compound; space group; case; experimental value; functional; atomic volume [Å^3/atom]
Li2ThN2; P-3; no spin; Li2ThN2 (P-3): volume = 13.11 Å³/atom (diffraction); r²SCAN; 13.0
Mo1 W6; R-3; -; -; r²SCAN; 15.8
211 MAX phase vanadium aluminum carbide; -; -; -; r²SCAN; 11.8
Se2 Ta3; I4/mmm; -; -; vdW-DF-cx; 19.0
strontium aluminum tantalate; P4/mmm; -; -; r²SCAN0; 11.8
ordered Ga0.5Al0.5Cl2; P21/c; -; -; HSE06; 30.6
6H-perovskite Ba3TmRu2O9; -; -; volume = 14.37 Å³/atom (diffraction); r²SCAN; 14.3
Al5 Na1 O12 Ti2; Pbam; -; volume = 10.28 Å³/atom (diffraction); r²SCANh; 10.1
PrHg6; P4/mmm; -; -; r²SCAN; 26.1
Nb3C2; Fddd; -; -; r²SCAN; 13.1
As3 Sb1 Te6; Cm; -; -; r²SCAN+rVV10; 30.5
Zr2MoPd; P4/mmm; -; -; r²SCAN; 18.5
Pd1 S6 Ta2; C2/m; -; volume = 19.25 Å³/atom (diffraction); vdW-DF3-opt2; 19.2
cristobalite-type boron phosphate; -; -; volume = 10.38 Å³/atom (diffraction); r²SCAN0; 10.4
Sc3TiNi4; P4/mmm; -; -; r²SCAN; 15.1
Ga4 Ge1 Sb2 Te1; I-42m; -; -; HSE06; 27.8